DFT results

Crystal	Symmetry	Theory	Estimated energy of Ce³⁺'s lowest 4f-5d absorption [eV]
Y6MgSi2S14	P3	r2SCAN+U ΔSCF, scaled to measurement	2.62
aluminate sodalite Al6Sr4O12S	-	r2SCAN+U ΔSCF, scaled to measurement	3.83
YRbCs2F6	Fm-3m	r2SCAN+U ΔSCF, scaled to measurement	4.01
weberite-type TaLa3O7	-	PBEsol ΔSCF, scaled to measurement	3.06
YNaI4	P2/c	r2SCAN+U ΔSCF, scaled to measurement	3.14
yttrium monoaluminate perovskite	-	PBEsol ΔSCF, scaled to measurement	4.13
K2LuCO7P	P21/m	r2SCAN+U ΔSCF, scaled to measurement	3.91
Sr2H2Te	P-3m1	r2SCAN+U ΔSCF, scaled to measurement	2.27